Within r²SCAN, YAu2Tl in #225 is found to have a volume of 21.8 Å^3/atom. CdZn5O6 in #156 was studied in GGA-PBEsol, where its volume equals 12.4 Å^3/atom. W3MoS4Se4 in #156 (-2% biaxial strain in the (0001) plane) was studied in PBE+D3(BJ), where its theoretical smallest direct gap equals 1.309 eV. MgZnSe2 in #160 was studied in GGA-PBEsol, where its elastic stiffness constant C33 equals 97.08 GPa, its elastic stiffness constant C44 equals 15.95 GPa and its harmonic average of the effective mass of holes over crystal directions equals 0.300 m_e. Within GGA-PBEsol, K2WAgBr6 in #225 (at 2 GPa) is found to have a unit-cell parameter a of 10.39 Å, a density ρ of 5.028 g/cm³, an average distance from each atom to its closest neighbor of 2.764 Å, a shortest K–neighbor distance in the first coordination shell of 3.675 Å, a maximum first-shell bond length around potassium of 3.675 Å and a change in cell volume of -5.053 %. Within r²SCAN, CrFeNi2 in #99 is found to have a magnetization M of 0.87 Bohr magnetons per atom. Within PBE0@PBE, hafnium zirconate in #7 (-0.5% uniaxial strain along [100]) is found to have a theoretical smallest direct gap of 6.497 eV. gamma′-Fe4C was studied in GGA-PBE, where its near-Fermi-level density of states (DOS, window half-width ≈ 0.2 eV) equals 1.039 states/eV per atom, its degree of spin polarisation around EF equals -75.59 %, its Hill shear modulus equals 45.87 GPa, its polycrystalline Young's modulus (Hill) equals 128.7 GPa, its elastic stiffness constant C11 equals 348.6 GPa and its elastic stiffness constant C12 equals 157.1 GPa. Pb2ZrNbO6 in #123 was studied in r²SCAN, where its density ρ equals 8.295 g/cm³, its average distance from each atom to its closest neighbor equals 2.202 Å, its unit-cell parameter a equals 5.813 Å, its c lattice constant equals 4.114 Å and its ⟨d⟩ from the Pb site to its 12 NNs equals 2.908 Å. Ba2PbSnO6 in #225 was studied in GGA-PBEsol (remark: without LO-TO splitting), where its ω_max(Γ) equals 708 cm-1. Within GGA-PBE, DyMn6Sn4Ge2 in P6/mmm is found to have a volume of 16.6 Å^3/atom. Within GGA-PBE, InGaAsSb in #156 is found to have a volume of 30.3 Å^3/atom. Within vdW-DF-cx, spinel CuGa2O4 in Fd-3m (remark: not the ground state) is found to have a magnetization M of 0.00 Bohr magnetons per atom. SrAg2BiP in #107 (on the lattice of SrPd2BiP) was studied in LDA, where its near-Fermi-level density of states (DOS, window half-width ≈ 0.2 eV) equals 0.364 states/eV per atom. Ti2WMoC4 in #12 (+1% biaxial strain in the (001) plane) was studied in PET-MAD-S 1.6 (machine-learned potential), where its energy difference ΔE with respect to the unstrained lattice equals 3.233 meV per atom and its half-trace of the in-plane stress tensor (compression negative) equals 5.008 GPa. Zn7S2Se5 in #160 was studied in GGA-PBE, where its enthalpy of formation equals -0.72 eV atom⁻¹. fcc copper was studied in GGA-PBE (remark: doubtful), where its elastic stiffness constant C12 equals 124.4 GPa. Experimentally, it has a C12 of 121.4 GPa (single crystal, 300 K). hexagonal close-packed elemental tin was studied in GGA-PBEsol, where its lowest zone-center optical phonon frequency (negative if imaginary) equals 35.59 cm-1. Within PBE+D2, zirconium monosilicide in #216 is found to have a ΔE relative to Pnma of 1559 meV per atom. Within GGA-PBE, Mg2Ag3In3 in #187 (+2.4% biaxial strain in the (0001) plane) is found to have a volume of 21.4 Å^3/atom. Within PBE+D3(BJ), trigonal Se in P3221 (+1.2% biaxial strain in the (11-20) plane) is found to have a unit-cell parameter a of 4.084 Å, a c lattice constant of 5.198 Å, a density ρ of 5.303 g/cm³, an average distance from each atom to its closest neighbor of 2.446 Å, a shortest Se–neighbor distance in the first coordination shell of 2.444 Å and a maximum first-shell bond length around selenium of 2.450 Å. Measurements on unstrained Se (hexagonal (metallic), P3121) find a density of 4.79 g/cm³. Measurements on unstrained Se (trigonal (A8), P3121) find a = 4.364, c = 4.959 Å. Within GGA-PBE, SnSiO4 in #65 (-4.5% biaxial strain in the (100) plane, other dimensions held) (remark: without LO-TO splitting) is found to have an ω_max(Γ) of 918 cm-1. Within PET-OMat-S (machine-learned potential), Cu3Co2Ni in #164 is found to have a volume of 11.3 Å^3/atom. orthorhombic germanium(II) sulfide was studied in GLLB-SC, where its harmonic average of the effective mass of holes over crystal directions equals 0.648 m_e. When GeS (Pnma) is measured, the hole mass is 1.59 m_e (orthorhombic layered, along b, 77 K, ARPES).